DFT results

r2SCAN run on ordered Sn0.0625Ge0.8125Si0.125 (space group P3m1, No. 156) finished: calculated E_LUMO − E_HOMO = 0.000 eV
LDA (VWN) run on MoIr3 (space group Pm-3m, No. 221), (111) facet, 4.4 Å thick layer (remark: doubtful: it includes the strain energy of another functional's geometry) finished: surface energy γ = 2.8 J/m²
r2SCAN run on ordered WGe0.25Si1.75 (space group Amm2, No. 38) finished: electronic density of states near the Fermi level (within about 0.4 eV) = 0.118 states/eV per atom
MACE-MPA-0 (machine-learned potential) run on Sr2Pd4As2BiP (space group P4mm, No. 99) finished: mean atomic volume = 21 Å³ per atom
LDA run on HfZrNbGeO8 (space group P222) (remark: doubtful) finished: electronic density of states near the Fermi level (within about 0.4 eV) = 0.228 states/eV per atom
LDA run on TiCrCl6 (space group R3, No. 146), two-dimensional crystal, 1-layer slab (remark: doubtful: it includes the strain energy of another functional's geometry) finished: E_f = -1.6 eV/atom
PBEsol run on HfTaC2 (space group P4/mmm, No. 123) finished: elastic Debye temperature θD = 577.6 K
PBEsol run on PtSn2, (111)-oriented film, ≈11 Å thick, Sn → Ru substitution at the outermost Sn sites finished: electronic density of states near the Fermi level (within about 0.2 eV) = 0.914 states/eV per atom, electron spin polarization in an energy window around EF = -32.27 %, highest spin moment of any atom = 0.719 Bohr magnetons
optB86b-vdW run on full-Heusler NbFe2Al (space group Fm-3m, No. 225), neutral Nb-on-Al antisite defect, 32 atoms per supercell, pure elements as reference (remark: doubtful) finished: defect formation enthalpy ΔHf = 2.0 eV
r2SCAN run on Ti3Nb2CN4 (space group Cm, No. 8), neutral vacancy on the Nb sublattice (next to 2 C and 4 N), 30 atoms per supercell, pure elements as reference finished: defect formation enthalpy ΔHf = 2.1 eV
LDA run on Cd2AsCl (space group P3m1, No. 156), (11-20) facet, 9.0 Å thick layer finished: E_vac − E_CBM = 4.7 eV
PBEsol run on MnNiTi2O6 (space group R3, No. 146), vanadium atom occupying a Ti lattice site (site 1 of 2), 1-in-8 replacement (remark: not the ground state) finished: substitutional energy = 1.9 eV
HSE06+D3(BJ)-ATM run on chalcopyrite CuInSe2 (space group I-42d, No. 122), (110) facet, 8.3 Å thick layer finished: E_vac − E_CBM = 4.2 eV [experiment: CuInSe2 (chalcopyrite, I-42d): electron affinity 4.26 eV]
r2SCAN run on ordered MgZnSn0.5Si0.5O4 (space group Imm2, No. 44) finished: one-third of the trace of the high-frequency dielectric tensor = 3.628, directionally averaged long-wavelength refractive index = 1.905
BLYP run on anti-CdCl2-type Cs2O (space group R-3m), (11-20) surface, 14.4 Å film finished: E_vac − E_CBM = 0.5 eV [experiment: Cs2O (R-3m): electron affinity 0.6 eV (n-type)]
AM05 run on PbGe (space group F-43m), (110) surface, 13.7 Å film (remark: doubtful: it includes the strain energy of another functional's geometry) finished: surface energy γ = 0.6 J/m²